First-principles data

Within r2SCAN+rVV10, Cs₂SnBr₆ (cesium hexabromostannate) in P6₃mc, hexagonal is found to have a V/N of 34.7 A^3/atom. beta-silver molybdate was studied in r2SCAN meta-GGA, where its V/N equals 14.4 A^3/atom. In experiments on Ag2MoO4 (Fd-3m), the volume is 14.45 Å³/atom (298 K, diffraction). Within r2SCAN meta-GGA, ZrMo₃ in Pm3̄n, cubic is found to have a V/N of 17.4 A^3/atom. CaUO4 in R-3m was studied in r2SCAN+rVV10, where its V/N equals 12.6 A^3/atom.